Calculated properties

At the r2SCANh level, Tl2TiGe3O9 [P63/m] shows a calculated least direct gap of 3.92 eV, a calculated band gap with spin-orbit coupling of 3.84 eV, a density of 6.23 g/cm³ and an energy above competing phases of 2 meV/atom.
At the hybrid DFT (HSE06) level, Na₂TeO₄ [Pbcn] shows a calculated least direct gap of 3.89 eV.
According to hybrid DFT (HSE06), Cs₃AuF₄ [Pm-3m] has a calculated least direct gap of 2.59 eV.
At the hybrid DFT (HSE06) level, fergusonite LuTaO₄ [C2/c] shows a calculated least direct gap of 5.90 eV.
At the hybrid DFT (HSE06) level, BaAg₄TeSe₂ [R-3m] shows a calculated least direct gap of 0.43 eV.
At the r2SCAN+rVV10 level, Li₂Sr₂AlN₃ [P3m1] shows a calculated least direct gap of 1.60 eV.
At the DFT-PBE level, Bi8Te5S7 [R3m] shows a calculated least direct gap of 0.54 eV.
At the DFT-PBE level, cubic RbNiF₃ shows a calculated least direct gap of 1.50 eV.
According to hybrid DFT (HSE06), Ba₂SrI₃Br₃ [P-6] has a calculated least direct gap of 4.51 eV.
According to r2SCAN+U, Na3VNF5 [P-1] has a calculated least direct gap of 2.11 eV.
At the hybrid DFT (HSE06) level, RbAlH₂ [Cmcm] shows a calculated least direct gap of 1.65 eV, a density of 2.21 g/cm³ and an energy above competing phases of -8 meV/atom.
At the hybrid DFT (HSE06) level, Tl₂Te₃ [C2/c] shows a calculated least direct gap of 1.19 eV. Measurements on Tl2Te3 (C2/c) find a band gap of 0.7 eV (single crystal, conductivity and Hall effect).
At the DFT (r2SCAN) level, KIO4 [I41/a] shows a calculated least direct gap of 3.24 eV.
At the hybrid DFT (HSE06) level, KTl₂PdCl₅ [P4/mmm] shows a calculated least direct gap of 2.20 eV and a density of 4.50 g/cm³.
At the hybrid DFT (HSE06) level, K₄Cd₂SnAs₄ [I-42m] shows a calculated least direct gap of 1.28 eV.
At the hybrid DFT (HSE06) level, SrHgSiTe4 [I222] shows a calculated least direct gap of 0.87 eV.
At the hybrid DFT (HSE06) level, Na₂VTeO₆ [Ima2] shows a calculated least direct gap of 3.21 eV.
According to hybrid DFT (HSE06), Na2Be2O3 [I213] has a calculated least direct gap of 4.85 eV, a density of 2.19 g/cm³ and an energy above competing phases of 66 meV/atom.
According to hybrid DFT (HSE06), In₂Se₃ [R3m] has a calculated least direct gap of 1.51 eV. Measurements on In2Se3 (R3m) find a band gap of 1.25 eV (alpha (3R), rhombohedral layered, 300 K, scanning tunnelling spectroscopy).
According to hybrid DFT (HSE06), LiTl₂LuF₆ [Fm-3m] has a calculated least direct gap of 5.51 eV.
At the DFT (r2SCAN) level, Rb₂LiMoCl₆ [P-6m2] shows a calculated least direct gap of 2.42 eV.
At the hybrid DFT (HSE06) level, Ba₂Pb(BO₃)₂ [C2/m] shows a calculated least direct gap of 4.09 eV.
According to hybrid DFT (HSE06), 2H-WTe2 [P63/mmc] has a calculated least direct gap of 1.36 eV.
At the hybrid DFT (HSE06) level, Ba4Bi2O [I4/mmm] shows a calculated least direct gap of 1.09 eV.